Simulation summary

Fe5Ga3 (Fmm2), (010) surface; DFT-r2SCAN; surface energy 1.4 J/m2
monoclinic Zr2BeAs (P2_1/m); DFT-r2SCAN; shear modulus 95 GPa; Young's modulus 233 GPa
tetragonal FeCo8 (I4/mmm), (301) surface plane; RPBE (remark: on (301), C next to Co, O to Co and Fe); barrier to splitting gaseous CO in RPBE 0.91 eV; barrier to splitting adsorbed CO in RPBE 2.32 eV; transition-state energy for splitting CO in RPBE 0.91 eV; energy of CO's fragments side by side in RPBE -0.54 eV
chalcopyrite ZnGeP2 (I-42d); DFT-r2SCAN; calculated band gap 1.4 eV [observed: band gap = 2.0 eV (single crystal, absorption edge and electroreflectance)]
monoclinic LuTiTaO6 (P2_1/c); TASK; calculated band gap 4.3 eV
orthorhombic Sc5Ga2Te2 (Cmce); DFT-r2SCAN; largest atomic moment 0.49 μB; magnetisation 0.17 T; size of the spin polarisation at Fermi level 83 %; lead of parallel spins over the best other order 14.4 meV per magnetic atom
trigonal Mg2Ga2Se3S2 (P-3m1), neutral Ga vacancy defect (VGa), Ga-rich; r²SCAN+rVV10; formation energy 3.8 eV
monoclinic Ba2Ti3O8 (C2/m); DFT-HSE06; calculated band gap 4.3 eV
CaLaGaMoO6 (Pc); the spin-polarised Bethe-Salpeter equation (on G0W0's levels from HSE06); energy of the lowest d-d exciton by the Bethe-Salpeter equation 0.25 eV
monoclinic BeSnAsP (Cc), Cr substitutional on Sn (CrSn); the study of a defect (r²SCAN, along one configuration coordinate); width of the defect's emission band at half its height, at 300 K 0.26 eV; defect's Huang-Rhys factor 5.7
orthorhombic HfTaC (Pnma), B at an interstitial site (B_i); DFT-r2SCAN; binding energy of one added B atom 0.83 eV; volume that one added B atom takes up 5.1 Å³; change of the cell's net moment with one B atom added 0.00 μB
perovskite CdSnO3; an optimally tuned hybrid (PBE-based); tuned share of exact exchange at short range 23.2 %; spread of the Wannier function that it's tuned on 1.01 Å²
rutile SnO2; DFT-HSE06; calculated band gap 2.8 eV [observed: band gap = 3.6 eV (n-type)]
delafossite CuInO2 (R-3m), gap: HSE06, wavelength: 589, thickness: 500; DFT-r2SCAN; calculated Kane energy of the transition across the least direct gap 0.00 eV
UCo2Si2 (I4/mmm); DFT-r2SCAN; spin polarisation of the current, negative for the minority spin -71 %; lowest plasma frequency of any direction 3.67 eV; highest plasma frequency of any direction 4.27 eV; resistivity times mean free path 15.4 10⁻¹⁶ Ω m²; resistivity times mean free path, along the best axis 14.2 10⁻¹⁶ Ω m²; resistivity times mean free path, along the worst axis 16.1 10⁻¹⁶ Ω m²
hexagonal PaAg2 (P6/mmm), no spin; r²SCAN+rVV10; formation energy 0.1 eV/atom